{"compound": "Li3Cd2IrO6", "space_group": "C2/m", "method": "r²SCAN", "maximum spin moment within an atomic sphere [μB]": 0.87}
{"compound": "LiUBr₆", "space_group": "C2", "method": "r2SCAN+rVV10", "calculated band-gap energy [eV]": 1.6}
{"compound": "SrAu2SiS4", "space_group": "I222", "method": "r2SCAN+rVV10", "first-order pressure coefficient of the electronic gap [meV/GPa]": -181, "calculated V(dE_g/dV) [eV]": 6.18, "calculated direct band gap deformation potential ∂Eg,dir/∂ln V [eV]": 6.17, "hydrostatic bulk modulus [GPa]": 34.2}
{"compound": "delafossite CuCoO₂", "space_group": "R3̄m", "method": "r2SCAN+U", "bulk elastic modulus [GPa]": 205}
{"compound": "Ba₄SbSe₂Br", "space_group": "I4/mmm", "method": "r2SCAN+rVV10", "electron eff. mass (ab plane) [m_e]": 0.34, "effective electron mass in the c direction [m_e]": 0.51}
{"compound": "barium zirconium sulfide (BaZrS₃)", "space_group": "P6₃/mmc", "method": "r2SCAN+rVV10", "calculated Eg^dir [eV]": 0.18, "measured": "BaZrS3 (Pnma): band gap = 1.78 eV (powder, diffuse reflectance)"}
{"compound": "AuGeTe₄", "space_group": "C2/m", "method": "r2SCAN+rVV10", "spectral reflectance R(λ) at 450 nm [%]": 72, "spectral reflectance R(λ) at 550 nm [%]": 79, "spectral reflectance R(λ) at 633 nm [%]": 83, "spectral reflectance R(λ) at 650 nm [%]": 83}
{"compound": "anorpiment (arsenic(III) sulfide)", "method": "r2SCAN+rVV10 shifted to the HSE06 gap", "refractive index at 589 nm approximately along c*": 2.62, "589 nm refractive index along an indicatrix axis inclined at 6° to b": 2.81, "589 nm refractive index along an indicatrix axis inclined at 6° to a": 2.85}